Calculated properties

formula	space group	case	experiment	functional	V/N [A^3/atom]
Al2 O1 Ti6	P$\bar{3}$m1, trigonal	-	-	MACE-MPA-0 (machine-learned potential)	15
PbB2ZrO6	R-3	-	-	HSE06	12
B4P3Sb	Amm2	-	-	revTPSS	13
fluorite-type lead dioxide	-	under 4.5 GPa	PbO2 (P42/mnm) at ambient pressure: volume 13.88 Å³/atom (diffraction)	PET-OMAD-S (machine-learned potential)	12